In2Al3N4P (space group No. 119) by r2SCAN => mean atomic volume 13.7 Å3/atom
TiRu2Ni (space group No. 123) by PBEsol => mean atomic volume 12.9 Å3/atom
Hf5RhRu4 (space group No. 123) by PBEsol => mean atomic volume 16.5 Å3/atom
KTlO (space group No. 12) by PBEsol => mean atomic volume 23.0 Å3/atom; vs experimental value: volume = 23.41 Å³/atom (diffraction)
Ag2MgS2 (space group No. 14) by vdW-DF => mean atomic volume 21.9 Å3/atom
Ba2SnTiO6 (space group No. 123), initialized in orthorhombic Pmm2 by MACE-MPA-0 (machine-learned potential) => mean atomic volume 13.8 Å3/atom
OsO2F4 (space group P61) by PET-OMAD-S+D3(BJ) (machine-learned potential) => mean atomic volume 14.2 Å3/atom
SnZnGe2O6 (space group No. 146), R3 chemical order, 29% hetero-pairs by SevenNet-l3i5 (machine-learned potential) => mean atomic volume 11.8 Å3/atom
Al2TeSe (space group P-6m2) by HSE06+D3 => mean atomic volume 28.4 Å3/atom
ordered Mg0.25Zn0.75Se0.75Te0.25 (space group No. 156) by r2SCAN => mean atomic volume 25.1 Å3/atom
Mn3B4 (space group No. 71), under 8 GPa by PBEsol => mean atomic volume 7.5 Å3/atom; vs experimental value: Mn3B4 (Immm) at ambient pressure: volume = 8.24 Å³/atom (diffraction)
Pb3SnS4 (space group No. 15), under uniaxial strain of -1% in the [001] direction by N12 => mean atomic volume 25.7 Å3/atom